{"formula": "monoclinic BaS₂ (barium disulfide)", "sg": "C2/c", "expt.": "density = 3.84 g/cm³ (YbS2 type, single crystal, X-ray density, X-ray diffraction)", "xc": "r²SCAN", "density [g/cm³]": 3.74, "energy above competing phases [meV/atom]": -8, "cohesive energy [eV/atom]": 4.32}
{"formula": "tetragonal RuCaGe", "sg": "P4/nmm", "xc": "GGA-PBEsol", "resistivity at 300 K [μΩ cm]": 54.4}
{"formula": "monoclinic Hg₃(AsO₄)₂ (mercury(II) orthoarsenate)", "sg": "P2₁/c", "expt.": "volume = 14.58 Å³/atom (298 K, diffraction)", "xc": "r2SCAN+rVV10", "volume [Å³ per atom]": 14.4}
{"formula": "monoclinic Li₂SnO₃ (lithium metastannate)", "sg": "C2/m", "xc": "HSE", "volume [Å³ per atom]": 9.9}
{"formula": "ZnTe (zinc telluride)", "xc": "r2SCAN, static, by perturbation theory", "powder-averaged static d [pm/V]": 45.02, "largest static d for like polarisations [pm/V]": 61.50}
{"formula": "Li2Au", "sg": "Fm-3m", "xc": "r²SCAN", "energy of formation [eV per atom]": -0.30}
{"formula": "hexagonal Sc₂Y₃Ge₃", "sg": "P6₃/mcm", "xc": "GGA-PBE", "energy of formation [eV per atom]": -0.85}
{"formula": "Re2AlSi", "sg": "P4mm", "xc": "linear response in PBEsol", "electron-phonon coupling λ": 0.45}
{"formula": "trigonal HgLa₂O₄", "sg": "P3̄m1", "case": "temperature: 300", "xc": "Boltzmann equation in PET-MAD (on a structure that the potential relaxed and DFT didn't)", "free path beyond which half of the heat is carried at 300 K by the Boltzmann equation in a learned potential [nm]": 82.6}
{"formula": "orthorhombic HgCa₂Ra₂", "sg": "Immm", "xc": "r2SCAN+rVV10", "volume [Å³ per atom]": 46.2}
{"formula": "orthorhombic SnNiTm", "sg": "Pnma", "xc": "r²SCAN", "mean linear thermal expansion at 300 K in the full quasi-harmonic approximation by r2SCAN [10⁻⁶/K]": 13.0, "share of the positive part of the expansion at 300 K that modes with a negative Grüneisen parameter cancel, by r2SCAN [%]": 0.0}
{"formula": "langasite-type barium tantalum gallium silicate", "expt.": "volume = 14.17 Å³/atom (298 K, diffraction)", "xc": "r²SCAN", "volume [Å³ per atom]": 14.3}
{"formula": "defect chalcopyrite Al₂HgSe₄", "xc": "HSE", "calculated least direct gap [eV]": 2.46, "calculated band gap with spin-orbit coupling [eV]": 2.32}
{"formula": "Ba2Rh3Pt", "sg": "R-3m", "xc": "r2SCAN+rVV10", "remark": "the magnetic order is undecided", "largest atomic moment [μB]": 0.19, "magnetisation [T]": 0.05, "size of the spin polarisation at Fermi level [%]": 38, "lead of parallel spins over the best other order [meV per magnetic atom]": 1.3}
{"formula": "hexagonal GeTe (germanium monotelluride)", "sg": "P6₃mc", "expt.": "GeTe (Fm-3m): volume = 27.16 Å³/atom (diffraction)", "xc": "r²SCAN", "volume [Å³ per atom]": 40.2}
{"formula": "tetragonal MoNbAgO₆", "sg": "P4̄2₁m", "xc": "BEEF-vdW", "volume [Å³ per atom]": 13.4}
{"formula": "trigonal AlBiCl₆", "sg": "P3̄1c", "xc": "r2SCAN+rVV10", "highest vibration at Γ, without the longitudinal shift [cm⁻¹]": 379, "strongest Raman line between 120 and 400 cm⁻¹ [cm⁻¹]": 265, "scattering efficiency of the strongest Raman line between 120 and 400 cm⁻¹ [10⁻⁹ per cm and steradian]": 343.0, "scattering efficiency of all the Raman lines between 120 and 400 cm⁻¹, longitudinal ones aside [10⁻⁹ per cm and steradian]": 649.8, "share of the strongest Raman line between 120 and 400 cm⁻¹ in the spectrum's area [%]": 48}
{"formula": "RaBi", "sg": "Fm-3m", "xc": "the learned potential PET-MAD, at its own relaxed structure and not DFT's", "volume in a learned potential, at its own relaxed structure [Å³ per atom]": 52.02, "formation energy in a learned potential, at its own relaxed structures [eV per atom]": -0.656}
{"formula": "cubic AuMgGe", "sg": "F4̄3m", "xc": "GGA-PBE", "energy of formation [eV per atom]": -0.36}
{"formula": "m-lanthanum orthoniobate", "xc": "r²SCAN", "electronic permittivity": 4.41, "lowest optical vibration at Γ [cm⁻¹]": 92, "highest vibration at Γ, with the longitudinal shift [cm⁻¹]": 827}
{"formula": "cubic Ga₇Ni₃", "sg": "Im3̄m", "xc": "r²SCAN", "density [g/cm³]": 7.54, "cohesive energy [eV/atom]": 3.69, "states at Fermi level [per eV per atom]": 0.21}
{"formula": "tetragonal PdP₂ (palladium diphosphide)", "sg": "I4̄2d", "xc": "PBEsol, at 300 K with vibrations", "volume at 300 K with vibrations by PBEsol [Å³ per atom]": 16.46}
{"formula": "hexagonal PbTl₂Pt₃", "sg": "P6/mmm", "xc": "GGA-PBE", "calculated band gap [eV]": 0.00}
{"formula": "cubic Al₂PdRu", "sg": "Fm3̄m", "xc": "PBEsol with the coupling to phonons", "Sommerfeld coefficient γ [mJ/(mol K²)]": 4.16}